Calculated properties

compound  symmetry  case  functional  result  expt.
Zn3STe2  P3m1  -  HSE12  computed Eg (direct) 1.547 eV  -
Ta2ZnC  R-3m  -  rev-vdW-DF2  formation energy per atom -0.45 eV atom⁻¹  -
SnTe2  P21/c  -  HSE06+D3  length of lattice vector a 7.513 Å; b-axis length 8.835 Å; lattice constant c 7.332 Å; ρ_calc 5.373 g/cm³; nearest-neighbor distance averaged over all atoms 2.761 Å; angle between the a and c axes of the conventional cell 108.2 degrees  -
TaW3S5Te3  P3m1  ε_biax = -0.75% in the (0001) plane  r²SCAN+D3(BJ)  volume 20.6 Å^3/atom  -
V5Se2S2  C2/m  +2.4% biaxial strain in the (001) plane  r²SCAN  length of lattice vector a 13.01 Å; b-axis length 3.323 Å; lattice constant c 8.871 Å; ρ_calc 5.727 g/cm³; nearest-neighbor distance averaged over all atoms 2.414 Å; distance from sulfur to the closest atom in its first coordination shell 2.356 Å  -
Ti2ReSe2Te4  P3m1  -  LDA  net magnetic moment μ 0.00 Bohr magnetons per atom  -
Zr2VW3  P4/mmm  -  MACE-MPA-0 (machine-learned potential)  arithmetic mean of the Voigt and Reuss shear moduli 42.80 GPa; modulus of elasticity (Hill average) 118.9 GPa; elastic tensor component C11 266.7 GPa; elastic tensor component C12 127.0 GPa; elastic tensor component C13 137.9 GPa; elastic tensor component C33 275.8 GPa  -
C20H8N2S4  P21  -  rev-vdW-DF2  volume 11.9 Å^3/atom  volume = 12.16 Å³/atom (298 K, diffraction)